First-principles data

WO2Cl2 (Cc), sheet, 1 layer
functional: GW (G0W0@r²SCAN)
computed direct gap Eg,dir: 5.104 eV
expt.: bulk WO2Cl2 (Cc): band gap 2.8 eV (UV-vis diffuse reflectance)

HfRuNiSi2 (I-4m2), neutral Hf-on-Ru antisite, 25-atom cell, from the pure elements
functional: SevenNet-0 (machine-learned potential)
E_f: 1.4 eV

tetragonal Zr3TiN4H4 (#107)
functional: PBEsol
computed energy band gap: 0.0 eV

orthorhombic TiTaW2Co12 (#38)
functional: HSE06
density of states within about 0.4 eV of the Fermi energy: 0.446 states/eV per atom

monoclinic Sn4SeTe3 (#13), neutral Te-on-Se antisite (Te_Se), 32-atom cell, from the pure elements
functional: vdW-DF-cx
remark: doubtful: it includes the strain energy of another functional's geometry
E_f: 0.4 eV

orthorhombic MgZnTe2 (#33), (1 0 0) surface, 11.4 Å film
functional: HISS
ionization potential (IP): 6.3 eV

CdHgZnS3 (P21), (100) surface, 18.1 Å film
functional: HISS
EA: 4.2 eV

cubic TaMn2Ge (#225), (1 1 0) surface, 10.4 Å film
functional: HSE06
remark: doubtful: it includes the strain energy of another functional's geometry
surface energy σ: 1.3 J/m2

orthorhombic Ag2CuAl4 (#44), (0 1 0) surface, 9.6 Å film
functional: HSE06
electron work function: 4.3 eV

tetragonal ScTi2Ga4 (#139), (1 0 1) surface, 8.3 Å film
functional: BEEF-vdW
computed energy band gap: 0.0 eV

monoclinic BaGe3TeSe3 (#8)
functional: PET-OMat-S (machine-learned potential)
incompressibility: 22 GPa

HfZrZn4 (F-43m)
functional: LAK
density of states within about 0.4 eV of the Fermi energy: 0.901 states/eV per atom

orthorhombic WTi2IrO8 (#35)
functional: HISS
density of states within about 0.4 eV of the Fermi energy: 0.123 states/eV per atom

rhombohedral GaAl4N2As3 (#160), (11-20) surface, 7.3 Å film
functional: HSE06
remark: doubtful: the cells may differ in a second way, such as a distortion that only some of them made, so their differences needn't come from the stated change
ionization potential (IP): 5.5 eV

KLi2LuSb2 (P-3m1), (11-20) surface, 11.5 Å film
functional: HSE06
computed energy band gap: 1.3 eV

ferroelectric LiNbO3, Sb dopant on a Li site (Sb_Li), 1 in 8
functional: LDA
max. atomic spin moment ms: 0.001 Bohr magnetons

monoclinic MgSe2 (#12), (1 0 0) surface, 9.2 Å film
functional: HSE06
EA: 5.2 eV

tetragonal BaLaTe2 (#123), S dopant on a Te site (S_Te) (next to 4 Ba and 2 La), 1 in 16
functional: HSE12
density of states within about 0.4 eV of the Fermi energy: 0.345 states/eV per atom

VCr2Mn (I4/mmm), Ni substituting for Mn, 1 in 8
functional: r²SCAN
remark: doubtful: the cells may be in different spin or electronic states, so their differences needn't come from the stated change
density of states within about 0.4 eV of the Fermi energy: 0.385 states/eV per atom
electron spin polarization in an energy window around EF: 13.41 %
cell spin magnetic moment: 0.715 Bohr magnetons
max. atomic spin moment ms: 3.062 Bohr magnetons

tetragonal BaCoAuP (#129), (1 0 0) surface, 7.6 Å film
functional: HSE06
remark: doubtful: a missing or small moment may come from starting with too little spin, or none
max. atomic spin moment ms: 0.000 Bohr magnetons

BaAuSn, (11-20) film, about 12 Å thick, with Si for the outermost Sn
functional: PBEsol
density of states within about 0.2 eV of the Fermi energy: 0.639 states/eV per atom

tetragonal Be4SeTe3 (#115), S dopant on a Te site (S_Te) (site 1 of 2), 1 in 24
functional: HSE06
substitution energy E_sub: -0.9 eV

orthorhombic MoP2 (#36), Cd dopant on a Mo site (Cd_Mo), 1 in 12
functional: AM05
density of states within about 0.4 eV of the Fermi energy: 0.256 states/eV per atom

Zr4CN3 (P4/mmm), (110) surface, 11.5 Å film
functional: PBEsol
surface energy σ: 1.7 J/m2

monoclinic Ca6Mg3Cu10Au2Ga9 (#5), middle pair
functional: HSE12s
density of states within about 0.4 eV of the Fermi energy: 0.382 states/eV per atom

half-Heusler MnPtSn (#216)
functional: r²SCAN+rVV10
mean atomic volume: 20 Å³/atom
expt.: volume 20.47 Å³/atom (diffraction)

Ag2FeSnS4 (Fmm2), Ge substituting for Sn, 1 in 4
functional: PBEsol
cell length a: 7.681 Å
lattice constant b: 7.688 Å
unit-cell edge length c: 11.62 Å
mean distance between the dopant and its 4 nearest neighbours: 2.302 Å
lattice volume change on a per-atom basis: -1.666 %

V2TiO5 (Cmcm)
functional: PBEsol
remark: without LO-TO splitting
highest-frequency Γ mode without LO–TO splitting: 644 cm^-1

tetragonal TbNi2Si2 (#139)
functional: HISS
remark: doubtful: the run may have ended in a false, metastable or unconverged electronic or spin state
density of states within about 0.4 eV of the Fermi energy: 0.825 states/eV per atom
electron spin polarization in an energy window around EF: -55.41 %
max. atomic spin moment ms: 6.155 Bohr magnetons

tetragonal Be3ZnO4 (#121)
functional: HISS
computed energy band gap: 7.5 eV

trigonal YbGd2In3 (#164)
functional: HSE06
net spin moment: 2.5 μB/atom

NiBi2F8, sheet
functional: HISS
EA: 3.8 eV